Computed values

Ge5S6 in F-43m, #216 by HSE06 → cell volume per atom 27.4 Å3/atom
IrSiTe in P21/c by r²SCANh → cell volume per atom 19.2 Å3/atom
CaNi8Zn14 in C2/m by r2SCAN → cell volume per atom 13.8 Å3/atom
Ga2AlS4 in R-3m by r²SCAN+rVV10 → cell volume per atom 20.4 Å3/atom
Cs3GaIn4Pd3 in P-6m2, #187 by r²SCAN+rVV10 → cell volume per atom 41.1 Å3/atom
Li2O4W in Fd-3m, #227 by PBE0 → cell volume per atom 10.8 Å3/atom; vs observed: Li2O4W (C2/c): volume 10.36 Å³/atom (diffraction)
ScSiTi in P4/nmm, #129 by r2SCAN → cell volume per atom 18.2 Å3/atom
Tl2Ge2S3 in R-3m by vdW-DF3-opt2 → cell volume per atom 24.0 Å3/atom
Ti27N28 in P-3m1 by r2SCAN → cell volume per atom 9.5 Å3/atom
CrTi2O6 in P42/mnm by r2SCAN → cell volume per atom 10.1 Å3/atom
CuLaMo2O8 in C2, #5 by r2SCAN → cell volume per atom 13.5 Å3/atom
CuP3Si2 in Imm2, #44 by r2SCAN → cell volume per atom 17.9 Å3/atom
ThBi in P4/nmm by optB86b-vdW → cell volume per atom 33.3 Å3/atom
TiSi8N12 in P21/m by r2SCAN → cell volume per atom 10.7 Å3/atom
Cu3LiSi in Cmcm, #63 by r2SCAN → cell volume per atom 11.5 Å3/atom
HfNb3O13Pb3Tl in R3, #146 by r2SCAN → cell volume per atom 14.7 Å3/atom